According to r²SCAN, a hydrogen substitutional on nitrogen (site 4 of 4) in Ti3Mo5N8 (Pmm2, orthorhombic) (x_H = 12.5%) has a density of states within about 0.4 eV of the Fermi level of 0.374 states/eV per atom.

At the LDA level, Pb2ZrTiO6 (P4mm) shows a lattice constant a of 3.967 Å and a lattice constant c of 8.290 Å.

According to GLLB-SC, a two-dimensional crystal of As2S3 (P2_1/c, monoclinic) (2L) has a theoretical band gap of 3.03 eV. Experimentally, bulk As2S3 (monoclinic, P21/c) has a band gap of 2.5 eV.

At the HSE06@PBE level, a (100)-oriented surface of HfO2 (P4_2/nmc, tetragonal) (t_film = 5.4 Å) shows an electron affinity of 1.72 eV. Experimentally, HfO2 (phase not stated) has an electron affinity of 2.5 eV.

According to HSE06, B1 CdO has a theoretical band gap of 0.86 eV. Measurements on CdO (Fm-3m) find an optical gap of 2.1 eV (mostly optical values, may exceed electronic gap).

At the PBE level, a lead substitutional on antimony in trigonal Cs3Sb2Br9 (1 out of 4) (remark: doubtful: the moment doesn't fit the electron count, so bands are partly filled on this k-mesh) shows a net spin moment of the cell of 0.555 μB and a largest spin moment on one atom of 0.046 μB.

At the optB88-vdW level, a neutral arsenic-site vacancy in InGaAsBi (R3m, rhombohedral) (calculated in a cell of 28 atoms) shows a theoretical gap between filled and empty levels of 0.000 eV.

At the LDA level, B11 TiAg (P4/nmm, tetragonal) shows a volume of 16.2 Å³ per atom. In experiments on TiAg (P4/mmm), the volume is 17.17 Å³/atom (diffraction).

According to PBE+D3(BJ), a two-dimensional crystal of W2MoS4Se2 (Cm, monoclinic) (2L) has a cleavage energy of 0.59 J/m².

According to r²SCAN, a neutral lead-on-lithium antisite defect (site 6 of 6) in KNaLi6Pb2O8 (P1, triclinic) (calculated in a cell of 36 atoms) has a mean outward shift of the defect site's first shell of neighbours of 0.276 Å and a largest shift of a host atom of 0.510 Å.

At the r²SCAN level, a neutral aluminum-on-magnesium antisite defect in spinel MgAl2S4 (calculated in a cell of 28 atoms) shows a theoretical widest gap near the Fermi level of 2.779 eV and a theoretical gap between filled and empty levels of 0.000 eV. Experiment gives undoped MgAl2S4 (Pnma) a band gap of 4.33 eV (single crystal, 13 K, optical absorption).

According to PBE, a zinc substitutional on magnesium in cubic Mg2Ge (1 out of 16) has a lattice constant a of 6.398 Å, a mean distance from the doped site to its 4 nearest neighbours of 2.747 Å and a change in volume per atom of -1.010 %.

According to r²SCAN, a nitrogen substitutional on oxygen in Cu2CaO2 (I4_1/amd, tetragonal) (x_N = 12.5%) has a net spin moment of the cell of 1 μB and a largest spin moment on one atom of 0.176 μB.

At the r²SCAN level, a (001)-oriented surface of S (Pm-3m, cubic) (t_film = 20.3 Å) (remark: doubtful: the cells may differ in a second way, such as a distortion that only some of them made, so their differences needn't come from the stated change) shows a density of states within about 0.2 eV of the Fermi level of 0.414 states/eV per atom.

According to PBEsol, a boron substitutional on carbon in Ta2GaC MAX phase (P6_3/mmc, hexagonal) (1 out of 8) has a density of states within about 0.4 eV of the Fermi level of 0.340 states/eV per atom.

According to SevenNet-l3i5 (machine-learned potential), a neutral tungsten-site vacancy (site 2 of 2) in W2MoN3 (Amm2, orthorhombic) (30-atom supercell, referenced to the pure elements) has a formation energy of -1.10 eV.

At the PW91 level, a niobium substitutional on hafnium (site 2 of 2) in Hf3TiC4 (Cmmm, orthorhombic) (x_Nb = 16.7%) shows a density of states within about 0.4 eV of the Fermi level of 0.186 states/eV per atom.

At the PBEsol level, a (100)-oriented surface of α-MoGe2 (t_film = 6.3 Å) shows a mean distance to the nearest neighbour of 2.567 Å, a distance between the film's outermost nuclei of 5.332 Å and a shortest distance between two atoms of 2.549 Å.

According to PET-OMAD-S (machine-learned potential), Si has a shear modulus (Hill average) of 50.67 GPa, a Young's modulus (Hill average) of 127.5 GPa, an elastic constant C11 of 137.3 GPa, an elastic constant C12 of 63.06 GPa, an elastic constant C44 of 62.40 GPa and a Poisson's ratio (Hill average) of 0.258. In experiments on Si (Fd-3m), the shear modulus is 68.1 GPa (treated as isotropic solid), the Young's modulus is 163 GPa, the C11 is 165.7 GPa (diamond cubic, single crystal, 300 K, picosecond acoustics phonon imaging), the C12 is 63.93 GPa (298 K), the C44 is 79.51 GPa (single crystal, 298 K, pure, ultrasonic) and the Poisson's ratio is 0.22 (diamond, single crystal).

According to PBEsol, a neutral tantalum-on-iron antisite defect in TaFeSb (I-4m2, tetragonal) (24-atom supercell, -0.5% in-plane biaxial strain, (001)-oriented in the ordered crystal's frame) has a mean outward shift of the defect site's first shell of neighbours of 0.107 Å and a largest shift of a host atom of 0.137 Å.

According to HSE06@PBE, a neutral oxygen-site vacancy (next to 6 Mg) in LiMg6GaO8 (P4/mmm, tetragonal) (calculated in a cell of 32 atoms) (remark: doubtful) has a theoretical widest gap near the Fermi level of 1.707 eV.

According to PBE, InGa2AlO6 (Cm) (remark: doubtful: the cell and its end members may not have kept one structure) has an energy of mixing from Ga3AlO6 and In3AlO6 in the Cm structure of -12.67 meV/atom.

At the PBE+D3 level, a neutral gallium-on-selenium antisite defect (site 1 of 2) in gamma-GaSe (calculated in a cell of 28 atoms) shows a net spin moment of the cell of 1 μB and a largest spin moment on one atom of 0.272 μB.

According to PBEsol, a (100)-oriented surface of W2MoSi6 (Fmmm, orthorhombic) (t_film = 6.8 Å) has a work function of 4.37 eV.

According to PBE, Cd2In3GaO8 (R-3m) has a volume of 13.8 Å³ per atom.

According to r²SCAN, the (11-20) surface of MgZn3S2Se2 (P3m1) (8.0 Å film) (remark: doubtful: it includes the strain energy of another functional's geometry) has a surface energy of 0.41 J/m².

At the PBE+D3(BJ) level, S substituting for Se (next to 3 Bi) in MnBi2Se2Te2 (P1) (1 in 8) shows a theoretical widest gap near the Fermi level of 0.628 eV and a theoretical gap between filled and empty levels of 0.628 eV.

According to PBEsol, ReSTe (F-43m, cubic) has a formation energy of -0.43 eV per atom.

According to PBEsol, Sn2GeSi5 (Cm) has a formation energy of 0.11 eV per atom.

At the PBE level, Sn substituting for Ga in GaBP2 (P-4m2) (1 in 8) shows a lattice constant a of 3.513 Å, a lattice constant c of 5.230 Å, a mean distance from the doped site to its 4 nearest neighbours of 2.467 Å and a change in volume per atom of 1.458 %.

At the r²SCAN level, Sr4Se3S (Pm-3m, cubic) shows a lattice constant a of 6.223 Å.

At the PBE level, a (100)-oriented surface of Zr2Ni2In (P4/mbm, tetragonal) (t_film = 3.6 Å) shows a density of states within about 0.2 eV of the Fermi level of 1.284 states/eV per atom.